Ga3AlP4 [P-4m2]; PET-OMAD-S (machine-learned potential); mean atomic volume 20.2 Å^3/atom
rock-salt calcium selenide [Fm-3m, No. 225], uniaxially strained by +2.25% along [001]; MACE-MPA-0+D3(BJ) (machine-learned potential); mean atomic volume 26.0 Å^3/atom
BN [P-6m2]; r2SCAN+D3(BJ); mean atomic volume 5.8 Å^3/atom; vs observed: BN (F-43m): volume 5.91 Å³/atom (diffraction)
layered lithium cobaltate, at 3 GPa; PBE+U; mean atomic volume 8.1 Å^3/atom; vs observed: LiCoO2 (R-3m) at ambient pressure: volume 8.06 Å³/atom (diffraction)
rhombohedral aluminium carbide, under biaxial strain of -1% in the (0001) plane; PBEsol; mean atomic volume 11.3 Å^3/atom; vs observed: unstrained Al4C3 (R-3m): volume 11.42 Å³/atom (diffraction)
hcp Mg [P63/mmc], at 6 GPa; PBEsol; mean atomic volume 19.8 Å^3/atom; vs observed: Mg (P63/mmc) at ambient pressure: volume 23.79 Å³/atom (diffraction)
C [Fd-3m], -1% biaxial strain in the (001) plane; PET-OMAD-S+D3(BJ) (machine-learned potential); mean atomic volume 5.5 Å^3/atom; vs observed: unstrained C (Fd-3m): volume 5.67 Å³/atom (diffraction)
rhombohedral Ni1 Ru1 [R-3m, No. 166]; r²SCAN; mean atomic volume 12.2 Å^3/atom
thortveitite (Sc2Si2O7) [C2/m]; PET-OMAD-S (machine-learned potential); mean atomic volume 11.5 Å^3/atom; vs observed: volume 11.47 Å³/atom (diffraction)
α-aluminium hydride; PET-OMat-S (machine-learned potential); mean atomic volume 8.7 Å^3/atom; vs observed: AlH3 (Pnnm): volume 9.52 Å³/atom (293 K, diffraction)
cubic magnesium stannide, at 1 GPa; PBEsol; mean atomic volume 25.0 Å^3/atom; vs observed: Mg2Sn (Fm-3m) at ambient pressure: volume 25.80 Å³/atom (diffraction)
Hf2TiTaN4 [I-4m2]; RPBE; mean atomic volume 11.2 Å^3/atom
tetragonal PbTiO3 (lead titanium oxide) [P4mm, No. 99], under biaxial strain of +1.5% in the (001) plane; PBEsol; mean atomic volume 12.5 Å^3/atom; vs observed: unstrained PbTiO3 (P4mm): volume 12.66 Å³/atom (90 K, diffraction)
rhombohedral C2 Ca1 Cd1 O6 [R-3, No. 148]; PBEsol; mean atomic volume 11.8 Å^3/atom
hexagonal InGaO3 [P63/mmc]; PBEsol; mean atomic volume 11.6 Å^3/atom; vs observed: volume 11.42 Å³/atom (diffraction)
cubic indium(III) phosphide [F-43m, No. 216], uniaxially strained by -0.75% along [001]; PBEsol; mean atomic volume 25.3 Å^3/atom; vs observed: unstrained InP (F-43m): volume 25.41 Å³/atom (diffraction)
hexagonal La2O3 [P-3m1], at 2 GPa; PBEsol; mean atomic volume 15.7 Å^3/atom; vs observed: La2O3 (Ia-3) at ambient pressure: volume 18.62 Å³/atom (diffraction)
tetragonal Ca1 Ge2 Pd2 [I4/mmm, No. 139]; r²SCAN; mean atomic volume 18.8 Å^3/atom
trigonal ordered Cd0.5Zn0.5Te [P3m1, No. 156]; PET-OMAD-S (machine-learned potential); mean atomic volume 31.1 Å^3/atom
wurtzite Si0.5Ge0.5; r²SCAN; mean atomic volume 21.3 Å^3/atom
tetragonal ordered CuBr0.5Cl0.5 [P-4m2, No. 115]; PET-OMAD-S (machine-learned potential); mean atomic volume 20.1 Å^3/atom
2H-silicon carbide, under biaxial strain of +0.5% in the (10-10) plane; PBE; mean atomic volume 10.6 Å^3/atom; vs observed: unstrained SiC (P63mc): volume 10.34 Å³/atom (diffraction)
orthorhombic Ta3 Ti1 [Cmmm, No. 65]; PET-OMat-S (machine-learned potential); mean atomic volume 18.0 Å^3/atom
Al [Fm-3m]; LDA; mean atomic volume 15.8 Å^3/atom; vs observed: volume 16.41 Å³/atom (diffraction)